Computed values

crystal & space group & system & observed & theory & result \\
\hline
Cd3ZnSe3Te & Pm & -2.4% biaxial strain in the (010) plane, other dimensions held & - & PBEsol & min. optical phonon freq. at Γ (imag. as negative) 27.81 1/cm \\
Al6 Ti1 V1 & P4/mmm, #123 & - & - & HSE06 & calculated band gap E$_{g}$ 0.00 eV \\
Se4 Sn1 Zn2 & I$\bar{4}$2m, #121 & - & - & PBEsol & incompressibility 36 GPa \\
Ga2 Se3 & I4$_{1}$md, #109 & - & Ga2 Se3 (Cc): volume 24.56 Å³/atom (diffraction) & PET-OMAD-S (machine-learned potential) & mean atomic volume 27.6 A^3/atom \\
Cs2 Pt1 S2 & Immm, #71 & - & - & PBEsol & ΔH$_{f}$ -0.98 eV per atom \\
CdZnS2 & R3m & -0.8% uniaxial strain along [0001] & - & r2SCAN & length of lattice vector a 3.978 Å; c-axis lattice parameter 19.56 Å; density 4.497 g/cm3; ⟨d$_{NN}$⟩ 2.382 Å; shortest center-to-vertex distance in the Zn coordination polyhedron 2.314 Å; maximum first-shell bond length around zinc 2.397 Å \\
Na2ZnSiS2Se2 & Fmm2 & +2.4% biaxial strain in the (010) plane, other dimensions held & - & r2SCAN & ⟨d$_{NN}$⟩ 2.385 Å; shortest center-to-vertex distance in the Si coordination polyhedron 2.160 Å; maximum first-shell bond length around silicon 2.292 Å \\
As4 In7 Sb3 & R3m, #160 & - & - & PBEsol & elastic stiffness constant C$_{44}$ 20.28 GPa; Poisson's ratio (Voigt–Reuss–Hill average) 0.303; H$_{V}$ (empirical estimate) 3.346 GPa; longitudinal sound speed in the polycrystalline material 3.729 km s⁻¹; transverse wave speed c$_{T}$ in a polycrystalline solid 1.983 km s⁻¹; Debye temperature Θ$_{D}$ from the average sound velocity 210.2 K \\
IrNiCuAl & F-43m & - & - & r2SCAN+SOC & electronic density of states near the Fermi level (within about 0.2 eV) 0.449 states/eV per atom \\
Hf1 Ni1 Ru1 Si2 & I$\bar{4}$m2, #119 & - & - & HISS & mean atomic volume 14.0 A^3/atom \\
P2 Sn1 Zn1 & P$\bar{4}$m2, #115 & -1% biaxial strain parallel to (001) & - & PBEsol & strain energy per atom 1.660 meV/atom; mean in-plane stress (negative in compression) -1.139 GPa \\
As1 In5 Sb4 & I$\bar{4}$, #82 & - & - & r2SCAN & ΔH$_{f}$ -0.27 eV per atom \\